Relaxed structures from a DFT study of CdTe (F-43m) with In on 3.12% of the Cd sites (4.5×10²⁰ cm⁻³); periodic array of neutral dopants, at the undoped r2SCAN+rVV10 lattice

They can include metastable forms, forms that only their symmetry keeps from distorting, and reference structures, such as a clean host or a free molecule. Many lattices were held, and may come from another functional.

A doped cell (31 Cd, 1 In and 32 Te atoms, net moment 0.9 μB), relaxed in r2SCAN on the undoped crystal's lattice:
64
Lattice="13.0339 0 0 0 13.0339 0 0 0 13.0339" pbc="T T T"
Cd 6.517 -0.001 0.003
Cd 9.751 3.281 0.01
Cd 6.515 6.513 0.003
Cd 13.032 6.516 0.003
Cd 3.286 9.746 0.007
In 13.025 13.023 0.015
Te 8.146 1.627 1.634
Te 4.897 4.897 1.641
Te 11.405 4.887 1.633
Te 1.629 8.143 1.631
Te 8.133 8.133 1.639
Te 4.888 11.403 1.631
Te 1.69 1.691 1.689
Te 11.332 11.332 1.701
Cd 9.746 0.004 3.295
Cd 6.517 3.257 3.262
Cd 13.029 3.282 3.288
Cd 3.258 6.517 3.263
Cd 9.773 6.514 3.261
Cd 0.006 9.745 3.288
Cd 6.515 9.772 3.261
Cd 3.282 13.026 3.284
Te 4.897 1.635 4.9
Te 11.404 1.629 4.893
Te 1.636 4.898 4.904
Te 8.144 4.888 4.889
Te 4.887 8.145 4.89
Te 11.395 8.132 4.902
Te 1.628 11.403 4.89
Te 8.13 11.394 4.905
Cd 0 -0.001 6.519
Cd 6.512 -0.001 6.522
Cd 3.259 3.258 6.522
Cd 9.771 3.26 6.517
Cd 6.515 6.515 6.519
Cd 13.032 6.514 6.521
Cd 3.258 9.771 6.516
Cd 9.772 9.772 6.521
Te 1.63 1.626 8.148
Te 8.133 1.636 8.137
Te 4.887 4.887 8.148
Te 11.394 4.897 8.138
Te 1.635 8.135 8.137
Te 8.145 8.143 8.148
Te 4.895 11.393 8.139
Te 11.402 11.404 8.145
Cd 0.007 3.282 9.75
Cd 3.283 0.002 9.755
Cd 6.514 3.259 9.776
Cd 3.258 6.515 9.775
Cd 9.771 6.516 9.778
Cd 6.518 9.772 9.775
Cd 13.026 9.752 9.751
Cd 9.749 13.028 9.751
Te 11.347 1.686 11.348
Te 4.889 1.627 11.406
Te 1.627 4.89 11.404
Te 8.135 4.895 11.401
Te 4.899 8.132 11.398
Te 11.404 8.144 11.405
Te 1.686 11.343 11.35
Te 8.144 11.404 11.404
Cd 3.286 3.287 13.024
Cd 9.745 9.744 13.024
